Calculated properties

* CuAu-ordered AgInSe2, (110)-plane biaxial strain: +3%, cell clamped out of plane: MACE-MPA-0+D3(BJ) (machine-learned potential) (remark: without LO-TO splitting) ω_max(Γ) 182 cm^-1; vs lab value: unstrained AgInSe2 (I-42d): highest zone-centre phonon 219 cm⁻¹ (single crystal, polarised far-infrared reflectivity at room temperature)
* tetragonal Cd2HgTe3 (I-4m2): DFT (PBEsol) (remark: without LO-TO splitting) ω_max(Γ) 148 cm^-1
* tetragonal ZnGeSi2P4 (I-4): MACE-MPA-0 (machine-learned potential) (remark: doubtful: it relaxed to a cell whose proportions differ from the given one's by over 8%; without LO-TO splitting) ω_max(Γ) 391 cm^-1
* tetragonal CoCu (P4/nmm): PET-OMat-S (machine-learned potential) (remark: without LO-TO splitting) ω_max(Γ) 274 cm^-1